{"compound": "CsClF6", "space_group": "R-3m", "system": "uniaxial strain ∥ [11-20]: +2%", "method": "r2SCAN", "remark": "without LO-TO splitting", "maximum zone-center phonon frequency (no LO-TO splitting) [cm⁻¹]": 597}
{"compound": "Hf2SiO", "space_group": "P6_3/mmc", "method": "BEEF-vdW", "remark": "without LO-TO splitting", "maximum zone-center phonon frequency (no LO-TO splitting) [cm⁻¹]": 435}
{"compound": "Fe3PdO", "space_group": "Pm-3m", "system": "in the Fe3PdN lattice", "method": "r2SCAN", "remark": "without LO-TO splitting", "maximum zone-center phonon frequency (no LO-TO splitting) [cm⁻¹]": 614}
{"compound": "Fr4ClBr3", "space_group": "Pm-3m", "method": "r2SCAN", "remark": "without LO-TO splitting", "maximum zone-center phonon frequency (no LO-TO splitting) [cm⁻¹]": 74}
{"compound": "Hf2ZrRh", "space_group": "P4/mmm", "system": "uniaxial strain ∥ [110]: -1.6%", "method": "SG4", "remark": "without LO-TO splitting", "maximum zone-center phonon frequency (no LO-TO splitting) [cm⁻¹]": 189}
{"compound": "WMo2", "space_group": "P-1", "system": "(010) biaxial strain, ε = +3%", "method": "PBEsol", "remark": "without LO-TO splitting", "maximum zone-center phonon frequency (no LO-TO splitting) [cm⁻¹]": 256}
{"compound": "ordered CdS0.2Te0.8", "space_group": "R3m", "system": "uniaxial strain ∥ [1-100]: +1.6%, transverse dimensions constant", "method": "HSE06", "remark": "without LO-TO splitting", "maximum zone-center phonon frequency (no LO-TO splitting) [cm⁻¹]": 265}
{"compound": "ordered In0.125Al0.875N", "space_group": "P3m1", "method": "PBEsol", "remark": "without LO-TO splitting", "maximum zone-center phonon frequency (no LO-TO splitting) [cm⁻¹]": 851}
{"compound": "Lu2SSe2", "space_group": "Immm", "method": "r2SCAN", "remark": "without LO-TO splitting", "maximum zone-center phonon frequency (no LO-TO splitting) [cm⁻¹]": 276}
{"compound": "Al5N2As3", "space_group": "R3m", "system": "P = 3 GPa", "method": "PET-OMat-S (machine-learned potential)", "remark": "without LO-TO splitting", "maximum zone-center phonon frequency (no LO-TO splitting) [cm⁻¹]": 696}
{"compound": "ordered Mg0.2Zn0.8Se0.6Te0.4", "space_group": "Cm", "system": "(001) biaxial strain, ε = -2%", "method": "PBEsol", "remark": "without LO-TO splitting", "maximum zone-center phonon frequency (no LO-TO splitting) [cm⁻¹]": 300}
{"compound": "InGaS2Se", "space_group": "Cm", "system": "(001) biaxial strain, ε = +1.5%", "method": "HSE06", "remark": "without LO-TO splitting", "maximum zone-center phonon frequency (no LO-TO splitting) [cm⁻¹]": 327}
{"compound": "Zr2AlSiGe", "space_group": "Imm2", "method": "PBEsol", "remark": "without LO-TO splitting", "maximum zone-center phonon frequency (no LO-TO splitting) [cm⁻¹]": 415}
{"compound": "BaLi2SiTe3Se", "space_group": "Cm", "method": "SevenNet-l3i5 (machine-learned potential)", "remark": "without LO-TO splitting", "maximum zone-center phonon frequency (no LO-TO splitting) [cm⁻¹]": 366}
{"compound": "cubic CeO2", "system": "uniaxial strain ∥ [110]: +2.4%", "expt.": "unstrained CeO2 (cubic fluorite, Fm-3m): highest zone-centre phonon 464 cm⁻¹ (ceramic, 300 K, Raman scattering)", "method": "r2SCAN", "remark": "without LO-TO splitting", "maximum zone-center phonon frequency (no LO-TO splitting) [cm⁻¹]": 439}
{"compound": "In3GaAlAs5", "space_group": "Cm", "system": "on the lattice of In3GaAlP5", "method": "PBEsol", "remark": "without LO-TO splitting", "maximum zone-center phonon frequency (no LO-TO splitting) [cm⁻¹]": 393}